Calculated properties

NaCl-type gallium(III) nitride, under biaxial strain of -1% in the (111) plane / HSE / volume 9.2 A^3/atom; vs experiment: unstrained GaN (P63mc): volume = 11.52 Å³/atom (diffraction)
α-TiAu / PET-OMAD-S (machine-learned potential) / volume 16.4 A^3/atom; vs experiment: TiAu (Pm-3m): volume = 17.23 Å³/atom (diffraction)
barium strontium sulfide (Ba2SrS3) in Immm / HSE / volume 31.1 A^3/atom
Pt2AuIn intermetallic in P4/mmm / SCAN+rVV10 / volume 16.2 A^3/atom
Zr2ZnIn intermetallic in Pmmm / r²SCAN / volume 20.2 A^3/atom
barium nickel tin germanide (BaNiSn2Ge) in I4mm / MACE-MPA-0 (machine-learned potential) / volume 24.6 A^3/atom
magnesium cadmium sulfide (MgCdS2) in R3m, under biaxial strain of +0.75% in the (0001) plane / LDA / volume 23.2 A^3/atom
MgTiRu2 intermetallic in P4/mmm / GGA-PBEsol / volume 14.5 A^3/atom
CuPbSeTe in Amm2 / r2SCAN+rVV10 / volume 25.4 A^3/atom
scandium indium nitride (Sc4InN5) in I4/m / r²SCAN / volume 11.6 A^3/atom
AlBN2 in Pmc21, at 2 GPa / r²SCAN / volume 8.0 A^3/atom
calcium ruthenium sulfide (CaRu2S6) in P-31m / GGA-PBEsol / volume 17.7 A^3/atom
Ru3Al in Fm-3m / HSE / volume 13.8 A^3/atom
KAlC2O6 in R-3 / LDA / volume 10.9 A^3/atom
SnGe12Si3 in P3m1, under biaxial strain of +3% in the (0001) plane / PET-MAD-S 1.6 (machine-learned potential) / volume 24.2 A^3/atom
Ge3Si2C3 in Fmm2 / r2SCAN+SOC / volume 13.4 A^3/atom
ScPt2Zn intermetallic in I4/mmm / GGA-PBEsol / volume 15.3 A^3/atom
Zr2Sn intermetallic in P63/mmc / r²SCAN / volume 22.1 A^3/atom
hcp Ru in P63/mmc, -3% uniaxial strain along [11-20] / EAM (force field) / volume 13.4 A^3/atom; vs experiment: unstrained Ru (P63/mmc): volume = 13.57 Å³/atom (diffraction)
TaAgAl2 in P4/mmm / GGA-PBEsol / volume 16.1 A^3/atom
HfTiSi2C4 in P3m1 / HSE / volume 12.3 A^3/atom
copper silver mercury iodide (CuAgHgI4) in I-4 / GFN1-xTB (tight binding) / volume 35.6 A^3/atom
Pd2NiGa in P4/mmm / OFR2 / volume 13.3 A^3/atom
MoPt2 in Immm, -2% uniaxial strain along [010] / HSE / volume 14.8 A^3/atom; vs experiment: unstrained MoPt2 (Immm): volume = 14.77 Å³/atom (diffraction)
calcium aluminum titanium oxide (CaAl2TiO6) in R3 / GGA-PBEsol / volume 9.8 A^3/atom
Sc4Sb3Se in Pm-3m / r²SCAN / volume 24.3 A^3/atom
lanthanum platinum sulfide (La2PtS) in R-3m / HSE / volume 27.1 A^3/atom
Y6Mg2AlIn3 intermetallic in I4mm / HSE / volume 26.1 A^3/atom
Ca2RhCuGa intermetallic in Imm2, under 1 GPa / r2SCAN+SOC / volume 20.2 A^3/atom
Sr4AgAu3P2Sb2 in Imm2 / r²SCAN / volume 25.9 A^3/atom
cobalt monoboride in Pnma / r²SCAN / volume 7.6 A^3/atom; vs experiment: volume = 7.86 Å³/atom (diffraction)
AlBAs2 in P-4m2, -0.8% [001] uniaxial strain / GGA-PBEsol / volume 18.0 A^3/atom